Simulation summary

1. YB12 (yttrium dodecaboride) in Fm-3m: SevenNet-0 (machine-learned potential) volume 8.1 Å³ per atom; vs experimental value: volume 8.11 Å³/atom (diffraction)